Calculated properties

Q: What does DFT-PBEsol give for FeMoSi2 (P21)?
A: The a-axis lattice constant is 4.653 angstrom, the lattice parameter b is 4.622 angstrom, the cell length c is 4.682 angstrom, the mass density is 6.861 g/cm³, the nearest-neighbor distance averaged over all atoms is 2.330 angstrom and the β angle of the conventional unit cell is 91.16 deg.

Task: estimate the DFT (LDA) result for a two-dimensional crystal of ordered W0.5Mo0.5S1.5Se0.5 (uniaxially strained in-plane by +1.6%, normal to a shortest lattice vector) (remark: doubtful).
Answer: ionisation energy 6.1 eV

Task: estimate the DFT-PBE result for CdZnTe2 (R3m).
Answer: harmonic mean of the directional hole effective masses 0.152 m0

Q: What does DFT-PBE give for ordered TiGa0.5Al0.5 (Cmmm, orthorhombic)?
A: The V/N is 16 Å³/atom.

Task: estimate the DFT-PBE result for SnSiO4 (P21).
Answer: minimum distance from Si to its nearest neighbors 1.617 angstrom and longest Si bond length in the first coordination shell 1.644 angstrom

Q: What does DFT-r2SCAN give for Pt2Al3 (P-3m1, trigonal)?
A: The density of states within about 0.2 eV of the Fermi energy is 0.164 states/eV per atom and the melting point is 1795 K.
Measurements on it find a melting point of 1800 K (thermal analysis).

Task: estimate the DFT-PBE result for Sn2GeTe3 (P-3m1, trigonal) (uniaxial strain ε = +2.4% along [1-100]).
Answer: average transverse strain -0.623 %

Task: estimate the PET-MAD-S 1.6 (machine-learned potential) result for Zn3InAlO6 (R3m) (-1% uniaxial strain along [0001]) (remark: without LO-TO splitting).
Answer: highest Γ-point phonon frequency 730 cm^-1

Task: estimate the DFT-r2SCAN result for Ba8As4OH2 (I4/mmm, tetragonal).
Answer: V/N 31 Å³/atom

Q: What does DFT-PBE give for B2 AlPd (Pm-3m, cubic) (uniaxial strain ε = -1.6% along [110]) (remark: without LO-TO splitting)?
A: The highest Γ-point phonon frequency is 235 cm^-1.

Task: estimate the DFT-r2SCAN result for BiP6 (C2/m, monoclinic).
Answer: density of states within about 0.2 eV of the Fermi energy 0.381 states/eV per atom

Task: estimate the DFT-PBEsol result for ordered In0.25Ga0.25Al0.5Sb (P3m1, trigonal) (P3m1 ordered phase, 20% dissimilar pairs).
Answer: a-axis lattice constant 4.404 angstrom, cell length c 14.49 angstrom, mass density 4.948 g/cm³ and nearest-neighbor distance averaged over all atoms 2.685 angstrom